Cu2CdSiS2Se2 [C2] by PBE0 → calculated band gap 2.56 eV
La5AgS8 [I-4], +1.6% biaxial strain in the (100) plane by GGA-PBEsol → mean electron mass 0.72 electron masses
CrSnS2 [R-3m], two-up, one-down spin sequence by optPBE-vdW → net moment 0.24 μB per atom
CsRb2I3Br6 [C2/m] by PET-OMAD-S (machine-learned potential) → volume 37.1 Å³ per atom
MgTa2S4 [Imm2], at 12 GPa by HSE → longest distance from Mg to its first shell of neighbours 2.499 Å, change in volume -9.086 %
TiNbCo5Ni [Pmm2] by DFT-LDA → calculated band gap 0.00 eV
Nb3WPt8 [Immm] by TM → density of states within about 0.4 eV of the Fermi level 0.511 states/eV per atom
CsAlSe2 [C2/c] by SevenNet-l3i5 (machine-learned potential) → volume 37.2 Å³ per atom
cubic niobium stannide by r²SCAN (remark: doubtful: the cells may differ in a second way, such as a distortion that only some of them made, so their differences needn't come from the stated change) → density of states within about 0.2 eV of the Fermi level 1.382 states/eV per atom
Li2CuSbS4 [Pc], (001)-plane biaxial strain: +2% by r²SCAN → volume 21.5 Å³ per atom
CsRb3Gd4S8 [R-3m] by HSE → elastic Debye temperature 258.1 K
Sn2CdS3 [I4/mmm], ordered variant in I4/mmm by GGA-PBEsol → density of states within about 0.4 eV of the Fermi level 0.101 states/eV per atom
C22H14N2 [P2_1/c], at 1 GPa by HSE06+D3 → lattice constant a 9.310 Å, lattice constant b 5.128 Å, lattice constant c 14.99 Å, density 1.529 g/cm³, mean distance to the nearest neighbour 1.155 Å, shortest distance from C to its first shell of neighbours 1.077 Å
BiSeCl (bismuth selenide chloride) [P2_1/m] by rev-vdW-DF2 → energy of formation -0.72 eV per atom
Fe5Si [P-3m1], +0.5% biaxial strain in the (0001) plane by PBEsol+DMFT → calculated band gap 0.00 eV
gamma-germanium(IV) nitride, (110)-plane biaxial strain: -1.6% by HSE06+BSE → reflectance at 589 nm 18.93 %, refractive index at 589 nm 2.541 [measured: unstrained Ge3N4 (Fd-3m): refractive index = 2.4 (Brillouin scattering combined with laser ultrasonics)]